DFT results

compound	symmetry	case	theory	remark	result	measured
In2Ga3AlSb6	P-4m2, No. 115	Ge-for-Sb substitution (site 1 of 3), 1 in 12	HSE06	-	calculated largest E_g near the Fermi energy 0.545 eV; calculated ε(lowest unoccupied) − ε(highest occupied) 0.000 eV	-
ordered In0.4Ga0.6P0.8As0.2	Cm, No. 8	(010) facet, 8.0 Å film	MS-PBEl	doubtful: it includes the strain energy of another functional's geometry	surface energy γ 0.58 J/m^2	-
RbLiSe	P4/nmm	(100) surface, 16.0 Å film	SCAN	-	electron affinity (EA) 1.44 eV	-
ordered Mg0.25Cd0.25Zn0.5O	Pmm2, No. 25	neutral Mg vacancy, 32-atom cell	DD-r2SCANH	doubtful	calculated largest E_g near the Fermi energy 1.268 eV	-
Ta2WMo2Si3	C2/c, No. 15	Ti-for-Ta substitution, 1 in 8	PBEsol	-	N(E) within ~0.4 eV of E_F 0.506 states/eV per atom	-
Rb2NbBr2I4	C2/m	-	r2SCAN	-	unit-cell parameter a 10.42 Å; unit-cell edge length b 11.78 Å; unit cell dimension c 7.768 Å	-
MnFe2Ni2	P4/mmm	(110) surface, 5.2 Å film	r2SCAN	-	WF 4.45 eV	-
Ga4NAs2Sb	I-42m, No. 121	(100) facet, 13.8 Å film	HSE12	doubtful	WF 4.92 eV	-
KGeVCl6	P312	(11-20) surface, 13.0 Å film	PBEsol	-	magnetic moment 0.22 μB per atom	-
lithium niobate-type MgTiO3	-	Ga-for-Ti substitution, 1 in 8	LDA	-	total magnetization of the cell 1 μB; maximum site-projected spin moment 0.210 μB	-
ordered HfS0.5Se1.5	Pmn21, No. 31	atomically thin sheet, 2 layers	HSE06+D3	-	calculated band gap 1.26 eV	bulk HfS0.5Se1.5 (alloy, P-3m1): band gap = 1.35 eV (300 K, optical absorption edge)
Fe5Co4Pd	P4/m, No. 83	-	r2SCAN+rVV10	doubtful: it includes the strain energy of another functional's geometry	ΔE_f -0.16 eV atom⁻¹	-
CrPO5	P4/n, No. 85	-	rVV10	-	lowest zone-center optical phonon frequency (negative if imaginary) 139.9 cm⁻¹	-
HfCo2Ga	P63/mmc, No. 194	W-for-Hf substitution, 12.5% W	r2SCAN+rVV10	-	N(E) within ~0.4 eV of E_F 0.998 states/eV per atom	-
CaTi2O4	Cmcm, No. 63	-	HSE06	doubtful: it relaxed to a cell whose proportions differ from the given one's by over 8%	N(E) within ~0.4 eV of E_F 0.058 states/eV per atom	-
ordered Sn0.25Ge0.75	C2, No. 5	(100) facet, 4.2 Å film, hydrogen-capped	r2SCAN	-	excess energy per unit surface area vs. the bulk and free H2 molecules 0.346 J/m^2	-
Ta5RhPt4	P4/mmm, No. 123	(101) facet, 11.1 Å film	EV93	-	WF 4.04 eV	-
MgPSe3	R-3, No. 148	atomically thin sheet, 2 layers	r2SCAN+rVV10	-	calculated minimum direct band gap 2.493 eV	-
Fe2AlSi	P4/mmm	-	r2SCAN	-	unit-cell parameter a 2.778 Å; unit cell dimension c 5.580 Å	-
MgZn2S3	Cm, No. 8	Cd-for-Zn substitution, 1 in 10	SevenNet-l3i5 (machine-learned potential)	-	substitutional energy 0.43 eV	-
YTa15Se8	I4mm	-	rVV10	-	N(E) within ~0.4 eV of E_F 0.595 states/eV per atom	-
LaTlSeTe	R3m, No. 160	(11-20) facet, 8.9 Å film	HSE06	-	surface energy γ 0.47 J/m^2	-
TiSi	C2/c, No. 15	-	PBEsol	-	bulk modulus B_0 155 GPa	-
PtCoO2	R-3m	Ni substituting for Co, 1 in 7	HSE06	-	substitutional energy 0.42 eV	-
Sr2IrNi3Sn4	P-4m2, No. 115	Pd-for-Ni substitution (4-fold site), 1 in 12	r2SCAN	-	N(E) within ~0.4 eV of E_F 0.574 states/eV per atom	-
Hg2NbF6	P-31m, No. 162	neutral Hg vacancy, 27-atom cell	r2SCAN	-	N(E) within ~0.4 eV of E_F 0.065 states/eV per atom	-
Ge4Si3	I-4m2, No. 119	neutral Si vacancy (site 3 of 3), 28-atom cell	r2SCAN	-	calculated ε(lowest unoccupied) − ε(highest occupied) 0.000 eV	-
TiCrCo2	P4/mmm, No. 123	neutral Co-on-Cr antisite defect, 32-atom cell, from the pure elements	PBEsol	-	formation enthalpy 0.10 eV	-
ordered W0.25Mo0.75Ru	P-6m2, No. 187	(11-20) facet, 6.9 Å film	HSE06	-	calculated band gap 0.00 eV	-
ordered In0.5GaAl0.5O3	R-3, No. 148	(11-20) facet, 10.3 Å film	r2SCAN	-	calculated band gap 2.78 eV	-
TaCo2Cu	P4/mmm, No. 123	Sc-for-Ta substitution, 1 in 8	vdW-DF3-opt1	doubtful: it includes the strain energy of another functional's geometry	substitutional energy -0.35 eV	-
beta-InSe	P63/mmc, No. 194	Be-for-Se substitution, 1 in 16	HSE06+D3(BJ)	doubtful: it includes the strain energy of another functional's geometry	substitutional energy 4.80 eV	-